With PET-OMat-S (machine-learned potential), we obtain for Pd2Ag3Cu2Ga (Pmmm) a volume per atom of 15.3 Å³ per atom.

With PET-MAD-S 1.6 (machine-learned potential), we obtain for KAgCl2 (P-3m1, #164) a volume per atom of 25.8 Å³ per atom.

Calculations on Ga6P2AsSb3 (Pm, #6) (-2.4% biaxial strain in the (001) plane) with DFT (PBEsol) yield a volume per atom of 23.7 Å³ per atom.

Calculations on NiSi2 (Fm-3m, #225) (+1.5% biaxial strain in the (111) plane) with DFT (PBEsol) yield a volume per atom of 13.3 Å³ per atom. In the lab, unstrained NiSi2 (Fm-3m) shows a volume of 13.17 Å³/atom (diffraction).

With PET-OMat-S (machine-learned potential), we obtain for LaSbTe (P4/nmm) (-0.8% biaxial strain in the (110) plane) a volume per atom of 31.0 Å³ per atom.

With SevenNet-l3i5 (machine-learned potential), we obtain for MgInAlO4 (R3m, #160) (at 6 GPa) a volume per atom of 11.1 Å³ per atom.

With r2SCAN+D3(BJ), we obtain for GaB2PAs2 (P3m1, #156) a volume per atom of 15.7 Å³ per atom.

With SevenNet-0 (machine-learned potential), we obtain for ordered PbZr0.5Ti0.5O3 (I4mm, #107) a volume per atom of 14.2 Å³ per atom.